Simulation summary

Compound & Space group & Case & Method & Remark & Work function [eV] & experimental value \\
\hline
Al$_4$CoLa(001) slab & Pmma, No. 51 & 13.8 Å film & DFT-PBEsol & - & 3.20 & - \\
Ni$_2$CoSi$_6$(100) slab & I4/mmm, No. 139 & 7.6 Å film & DFT-PBEsol & - & 4.96 & - \\
MoWS$_2$Te$_2$ & Pm, No. 6 & freestanding sheet, 1 layer & PBE+D3(BJ) & - & 4.78 & - \\
CuRu$_3$(11$\bar{2}$0) slab & P$\bar{6}$m2, No. 187 & 8.1 Å film & DFT-PBE & - & 4.35 & - \\
Fe3Ge & Pm-3m & (111) surface, 4.1 Å film & DFT-PBEsol & - & 4.83 & - \\
BN & - & O substituting for N in a sheet, 1 in 16 & TPSS & doubtful & 1.14 & - \\
ZrSeTe & P3m1, No. 156 & freestanding sheet, 4 layers & BLYP & doubtful & 4.62 & - \\
TaSn3Se8 & - & sheet & r2SCAN+rVV10 & - & 5.66 & - \\
PdNiGe & P4/nmm & (100) surface, 9.1 Å film & DFT-PBE & - & 4.61 & - \\
Pd & Fm-3m & (110) surface, 5.5 Å film & DFT-r2SCAN & - & 4.98 & work function = 5.2 eV ((110) face) \\
VSiC$_2$(11$\bar{2}$0) slab & R3m, No. 160 & 9.2 Å film & DFT-PBEsol & - & 4.52 & - \\
Mo$_3$W(010) slab & Immm, No. 71 & 8.9 Å film & DFT (LDA) & - & 4.94 & - \\
MnNbGe$_4$(100) slab & C2/m, No. 12 & 16.8 Å film & DFT-PBE & - & 4.47 & - \\
hafnium nitride (HfN) & P6$_3$/mmc, No. 194 & (10$\bar{1}$0) facet, 10.9 Å film & MS2 & - & 3.82 & HfN (Fm-3m): work function = 3.7 eV \\
CdSnTe$_2$(11$\bar{2}$0) slab & R$\bar{3}$m, No. 166 & 6.5 Å film & DFT (LDA) & - & 4.77 & - \\
BiSrBa(010) slab & Imm2, No. 44 & 10.6 Å film & DFT-PBEsol & doubtful & 2.36 & - \\
GaAl2 & I4/mmm & (001) surface, 11.7 Å film & SCAN & - & 4.37 & - \\
Hf3S2Se2Te2 & C2/m & sheet, 1 layer & DFT (LDA) & - & 5.21 & - \\
NiPd$_2$RuGe$_2$(001) slab & P$\bar{4}$m2, No. 115 & 6.5 Å film & DFT-PBE & - & 4.65 & - \\
δ-tungsten mononitride(11$\bar{2}$0) slab & - & 8.5 Å film & DFT-r2SCAN & - & 4.54 & WN (phase not stated): work function = 5 eV \\
3R-niobium diselenide & R3m, No. 160 & freestanding sheet, 3 layers & rev-vdW-DF2 & - & 5.76 & NbSe2 (P63/mmc): work function = 5.9 eV \\
BiNa & - & film, in (110) orientation,, about 12 Å thick ({100} on the underlying cubic axes), with Li for the outermost Na & DFT-PBEsol & - & 4.10 & - \\
FePTe3 & R-3 & sheet, 2 layers & r2SCAN+rVV10 & doubtful & 4.72 & - \\
FeOCl-type titanium nitride iodide & - & freestanding sheet, 1 layer & PBE+rVV10L & doubtful: the k-mesh, or the interpolation on it, may be too coarse & 5.29 & - \\
CGeSi$_4$(010) slab & Imm2, No. 44 & 7.2 Å film & DFT-PBE & - & 4.81 & - \\
NbTiO$_4$(100) slab & I$\bar{4}$m2, No. 119 & 7.9 Å film & DFT-PBE & - & 3.82 & - \\
HfTiGeSi3 & C2 & (100) surface, 6.4 Å film & DFT-r2SCAN & - & 4.15 & - \\
SnTiSe$_4$ & C2/m, No. 12 & freestanding sheet, 1 layer & r2SCAN+rVV10 & - & 5.88 & - \\
titanium nitride (TiN) & - & (001) facet, 10.6 Å film & DFT (LDA) & - & 3.23 & TiN (Fm-3m): work function = 4.7 eV \\
pyrite-type iridium oxide(110) slab & - & 6.9 Å film & r2SCAN+D3(BJ)-ATM & - & 5.32 & - \\
tin diselenide (SnSe$_2$) & - & Bi substitutional on Sn in a sheet, 8.33% Bi & DFT (LDA) & - & 6.10 & - \\
TaNbTc2 & - & (110) film, about 9 Å thick, with Hf for the outermost Ta & DFT-r2SCAN & - & 4.51 & - \\